Benchmark for C21H21OP (R3)

Volume: calculated: r²SCAN+rVV10 9.41 Å³/atom | lab: 9.99 Å³/atom (293 K, diffraction)